Computed values

Compound  Space group  System  Theory  Remark  Volume [A^3/atom]  lab value
IrPdNi4Ge4Si2  I4mm  +2.4% biaxial strain in the (100) plane  r2SCAN  -  14  -
CoRh2Nb  #40  -  HSE06  doubtful: the cells may be in different spin or electronic states, so their differences needn't come from the stated change  13  -
Ba3C  #67  -  r2SCAN  -  42  -
cubic titanium trialuminide  -  -  SCAN  -  15  -
AlIn2As3  #63  -  PBEsol  -  21  -
CrB-type niobium monoboride  -  +2.25% biaxial strain in the (001) plane  PET-MAD-S 1.6 (machine-learned potential)  -  12  unstrained NbB (Cmcm): volume 11.39 Å³/atom (diffraction)
Cd2Zn4Mn  #139  -  PBEsol  not the ground state  16  -
In3CuCo4  #156  -  r2SCAN  -  16  -
Al2Ga2NP3  #156  -  r2SCAN  -  18  -
AlYI  #164  -  r²SCAN+D3(BJ)  -  30  -
PtRhScLi  #216  -  HSE06  -  15  -
hexagonal C40 titanium disilicide  -  -  HSE06  -  14  TiSi2 (Fddd): volume 14.14 Å³/atom (diffraction)
NbW  #166  -  r2SCAN  -  17  -
Zn2MgS3  #20  -  SevenNet-0+D3(BJ) (machine-learned potential)  -  20  -
ordered Mg0.2Hg0.8S0.4Se0.6  #160  -2.25% biaxial strain in the (0001) plane  BEEF-vdW  -  28  -
AlInScMg  #47  -  AM05  -  20  -